formula  space group  system  theory  remark  ΔH_f [eV/atom]  experimental value
ordered Mg0.75Zn0.25F2  Imm2, orthorhombic  -  SevenNet-l3i5 (machine-learned potential)  -  -3.27  -
GeAl2O4  Fd-3m, cubic  -  GGA-PBE  doubtful: it includes the strain energy of another functional's geometry  -2.25  -
Ru2TiLaO6  R3, rhombohedral  -  MACE-MPA-0 (machine-learned potential)  -  -2.09  -
Na2NiVO4  C2/m  -  DFT-LDA  doubtful: it includes the strain energy of another functional's geometry  -1.90  -
Ni2OTe  P3m1, trigonal  -  r²SCAN  doubtful: it includes the strain energy of another functional's geometry  -0.26  -
TiWSi4  Cmmm  -  GGA-PBEsol  -  -0.50  -
NbZrCN  P3m1, trigonal  -  GGA-PBE  -  -1.06  -
PbAl2BaO6  P4/mmm, tetragonal  -  GGA-PBE  -  -2.16  -
Al3B5N8  Pmm2, orthorhombic  -  r²SCAN  doubtful: it includes the strain energy of another functional's geometry  -0.99  -
ordered In0.25Al0.75N  Cm, monoclinic  -  GGA-PBEsol  -  -1.07  -
NiCoGeSi  Pmmm, orthorhombic  -  MACE-MPA-0 (machine-learned potential)  -  -0.15  -
Co5PdGeSi5  Pmm2, orthorhombic  -  GGA-PBE  doubtful: it includes the strain energy of another functional's geometry  -0.34  -
Zr3WTe8  Imm2, orthorhombic  -  optB88-vdW  -  -0.58  -
ZnCoPb2O4  P4/mmm, tetragonal  -  r²SCAN  doubtful: it includes the strain energy of another functional's geometry  -1.02  -
InPd4Ge  P-6m2, hexagonal  -  GGA-PBE  -  -0.42  -
VTi4C5  R-3m, rhombohedral  -  PET-OMat-S (machine-learned potential)  -  -0.80  -
MoTaN  P4/nmm, tetragonal  -  DFT-LDA  doubtful: it includes the strain energy of another functional's geometry  -1.05  -
Sc2Fe3In9  Ama2  -  GGA-PBE  -  0.01  -
RbAu3Se2  P-3m1  -  GGA-PBE  -  -0.46  -
Ga3AsSb2  Cc, monoclinic  P1 ordered phase  PET-MAD-S 1.6 (machine-learned potential)  -  -0.29  -
MgPbSSe  P3m1, trigonal  -  DFT-LDA  -  -0.82  -
SnSc2CoO6  P-6m2, hexagonal  -  GGA-PBEsol  -  -2.29  -
silicon(IV) oxide (SiO2)  C2, monoclinic  -  r²SCAN  -  -2.97  SiO2 (alpha, P3121): formation enthalpy -910.94 kJ/mol (298 K)
NiCuAl2  P4mm  -  r²SCAN  -  -0.33  -
VTaO5  Pm, monoclinic  -  rSCAN  doubtful: it includes the strain energy of another functional's geometry  -2.66  -
GeNbCSn  Pmm2, orthorhombic  -  optB88-vdW  -  0.52  -
HfSn2GeAs4  Cm, monoclinic  -  r²SCAN  -  -0.06  -
TiVCN  Cm, monoclinic  -  LAK  doubtful: it includes the strain energy of another functional's geometry  -1.11  -
cobalt monoaluminide (CoAl)  R-3m, rhombohedral  ferromagnetic configuration  GGA-PBE  doubtful: it includes the strain energy of another functional's geometry  -0.21  CoAl (Pm-3m): formation enthalpy -110 kJ/mol, or -0.56 eV/atom
Cs2TeBrF6  Fm-3m  -  r²SCAN  -  -2.26  -
β′-AgZn  -  -  SevenNet-0 (machine-learned potential)  -  -0.05  formation enthalpy -13 kJ/mol
Ga2TaScAs2  F222, orthorhombic  -  SevenNet-l3i5 (machine-learned potential)  -  -0.41  -